1. NaMnPd2O6 (space group Cmcm): r2SCAN+U volume 13.4 Å³/atom
2. Pb$_3$Be$_3$(TeO$_6$)(PO$_4$)$_2$ (space group No. 150): r2SCAN+rVV10 volume 11.7 Å³/atom
3. K$_2$MnO$_2$ (space group No. 20): r2SCAN volume 17.6 Å³/atom
4. NaBeN (space group No. 166): r2SCAN+rVV10 volume 11.8 Å³/atom
5. CaYNiSi2 (space group Cmcm): r2SCAN volume 20.4 Å³/atom
6. HgAu$_2$Se$_2$ (space group No. 64): r2SCAN+rVV10 volume 26.0 Å³/atom
7. Ni$_8$Zn$_5$Sn$_3$ (space group No. 221): r2SCAN volume 13.0 Å³/atom
8. Mn$_2$RhPt (space group No. 139): r2SCAN volume 14.2 Å³/atom
9. NaMn$_2$O$_3$ (space group No. 12): r2SCAN volume 10.5 Å³/atom
10. rhombohedral perovskite CsGeCl$_3$: rev-vdW-DF2 volume 31.0 Å³/atom
11. O3-KCrS$_2$: r2SCAN volume 20.4 Å³/atom [experimental value: volume 19.99 Å³/atom (diffraction)]
12. Ni$_3$F$_8$ (space group No. 3): r2SCAN+U volume 11.4 Å³/atom
13. Mn4Be3 (space group P6/mmm): r2SCAN volume 10.6 Å³/atom
14. PaNpF9 (space group P422): r2SCAN volume 12.2 Å³/atom
15. Ti$_2$FeAu$_2$ (space group No. 139): r2SCAN volume 15.7 Å³/atom
16. Tl$_2$NiCoCl$_6$ (space group No. 123): r2SCAN+U volume 23.1 Å³/atom
17. Ca2PH (space group Fd-3m): PBE volume 23.3 Å³/atom
18. LaThTe$_6$ (space group No. 38): vdW-DF3-opt2 volume 31.6 Å³/atom
19. Cs$_3$VS$_4$ (space group No. 217): PBE volume 37.2 Å³/atom [experimental value: Cs3VS4 (Pnma): volume 33.38 Å³/atom (153 K, diffraction)]
20. Li$_5$Mn$_6$N$_6$ (space group No. 12): r2SCAN volume 11.1 Å³/atom
21. RaBa2Ac2Sb2Se3 (space group R3m): r2SCAN+rVV10 volume 38.1 Å³/atom
22. (SOCl2)(PO2Cl3) (space group P1): r2SCAN+rVV10 volume 22.3 Å³/atom
23. NaHgTl2 (space group P4/mmm): r2SCAN volume 26.9 Å³/atom
24. (HClO)(Cl$_2$)·H$_2$O (space group No. 8): rev-vdW-DF2 volume 17.2 Å³/atom
25. NbVB$_4$ (space group No. 71), no spin: r2SCAN volume 8.6 Å³/atom
26. Ca$_2$Zn$_3$Ge (space group No. 191): r2SCAN volume 20.9 Å³/atom
27. TaWFe$_2$B$_2$ (space group No. 31): r2SCAN volume 10.8 Å³/atom
28. Cs$_3$K$_3$Gd$_2$Cl$_{12}$ (space group No. 1): r2SCAN+rVV10 volume 33.3 Å³/atom
29. double perovskite WMnBa₂O₆ (space group #225): PBE+U volume 14.3 Å³/atom
30. Cs2FeGeTe4 (space group C2): r2SCAN volume 41.6 Å³/atom
31. NaInAl$_2$Se$_4$ (space group No. 97): r2SCAN volume 24.7 Å³/atom
32. CsCaCl$_3$ (space group No. 194): r2SCAN+rVV10 volume 31.4 Å³/atom